{"compound": "V4PdPt5", "space_group": "P4/mmm", "method": "DFT (r2SCAN)", "net magnetization [μB per atom]": 0.00}
{"compound": "O8 Rb8 Rh3", "space_group": "C2/m, #12", "method": "r2SCAN+rVV10", "net magnetization [μB per atom]": 0.12}
{"compound": "EuCuBi", "space_group": "P63/mmc", "method": "r2SCAN+rVV10", "net magnetization [μB per atom]": 2.34, "observed": "saturation moment per atom 2.383 μB (hexagonal ZrBeSi-type, single crystal, in a saturating field, in the basal plane, 2 K, isothermal magnetisation up to 16 T)"}
{"compound": "Cr4 Ni1", "space_group": "Fmmm, #69", "method": "DFT (r2SCAN)", "net magnetization [μB per atom]": 0.00}
{"compound": "Fe1 Mg1 Sn2", "space_group": "Cmcm, #63", "method": "DFT (r2SCAN)", "net magnetization [μB per atom]": 0.00}
{"compound": "CuPtF6", "space_group": "P-1", "method": "DFT (r2SCAN)", "net magnetization [μB per atom]": 0.12}
{"compound": "Br15 Gd11 Ir3", "space_group": "P6_3/m, #176", "method": "r2SCAN+rVV10", "net magnetization [μB per atom]": 0.00}
{"compound": "Fe8 Ni1", "space_group": "I4/mmm, #139", "method": "DFT (r2SCAN)", "net magnetization [μB per atom]": 2.48}
{"compound": "Br8 Ge2 K1 Pu1", "space_group": "P-1, #2", "method": "r2SCAN+rVV10", "net magnetization [μB per atom]": 0.42}
{"compound": "Al1 Cr1 O6 V2", "space_group": "R3, #146", "method": "r2SCAN+U", "net magnetization [μB per atom]": 0.10}
{"compound": "La2 Ni3", "space_group": "Immm, #71", "method": "DFT (r2SCAN)", "net magnetization [μB per atom]": 0.00}
{"compound": "Ga3 Sn1 Y4", "space_group": "Pmm2, #25", "method": "DFT (r2SCAN)", "net magnetization [μB per atom]": 0.14}
{"compound": "La13Gd3O24", "space_group": "P1", "method": "DFT (r2SCAN)", "net magnetization [μB per atom]": 0.17}
{"compound": "Ce1 I6 In2 Na1", "space_group": "R3, #146", "method": "r2SCAN+U", "net magnetization [μB per atom]": 0.10}
{"compound": "F11 Mn6 O1", "space_group": "C2, #5", "method": "r2SCAN+U", "net magnetization [μB per atom]": 0.50}
{"compound": "Ag4 O8 Pd3 Zn1", "space_group": "C2/m, #12", "method": "DFT (r2SCAN)", "net magnetization [μB per atom]": 0.05}
{"compound": "Ce3 Pu1 Rb4 Se8", "space_group": "R-3m, #166", "method": "r2SCAN+rVV10", "net magnetization [μB per atom]": 0.38}
{"compound": "Ba2 Ce1 Ni1 O5", "space_group": "Cmc2_1, #36", "method": "r2SCAN+U", "net magnetization [μB per atom]": 0.00}
{"compound": "Ba1 Pt1 Y1", "space_group": "P4/nmm, #129", "method": "DFT (r2SCAN)", "net magnetization [μB per atom]": 0.05}
{"compound": "Ga3 Ir4 Ni1 Y2", "space_group": "P-4m2, #115", "method": "DFT (r2SCAN)", "net magnetization [μB per atom]": 0.07}
{"compound": "O12 Pu3 Rb2 Zr1", "space_group": "Cm, #8", "method": "DFT (r2SCAN)", "net magnetization [μB per atom]": 0.33}
{"compound": "Cr1 Ir4 Ti5", "space_group": "P4/mmm, #123", "method": "DFT (r2SCAN)", "net magnetization [μB per atom]": 0.00}
{"compound": "FeTa3S6", "space_group": "P6322", "method": "DFT (r2SCAN)", "net magnetization [μB per atom]": 0.34}
{"compound": "Fe1 P1 Ru1", "space_group": "P4/nmm, #129", "method": "DFT (r2SCAN)", "net magnetization [μB per atom]": 0.00}
{"compound": "Cl6 Cs1 Mg1 Mn1", "space_group": "C2, #5", "method": "r2SCAN+U+rVV10", "net magnetization [μB per atom]": 0.44}
{"compound": "Sr3EuN2Cl2", "space_group": "Cm", "method": "DFT (r2SCAN)", "net magnetization [μB per atom]": 0.88}
{"compound": "Ta2WFe", "space_group": "P4/mmm", "method": "DFT (r2SCAN)", "net magnetization [μB per atom]": 0.26}
{"compound": "Hf1 Ir1 O6 Sr2", "space_group": "C2/m, #12", "method": "DFT (r2SCAN)", "net magnetization [μB per atom]": 0.10}
{"compound": "B3 Cr1 Mn1", "space_group": "Cmcm, #63", "method": "DFT (r2SCAN)", "net magnetization [μB per atom]": 0.00}
{"compound": "F6 Ni1 Zr1", "space_group": "Fm-3m, #225", "method": "r2SCAN+U", "net magnetization [μB per atom]": 0.00}
{"compound": "Ce2 K3 Pb1 S6", "space_group": "C2/m, #12", "method": "r2SCAN+rVV10", "net magnetization [μB per atom]": 0.00}
{"compound": "C1 F2 Mn1 O3 Ra1", "space_group": "P6_3/m, #176", "method": "r2SCAN+U", "net magnetization [μB per atom]": 0.00}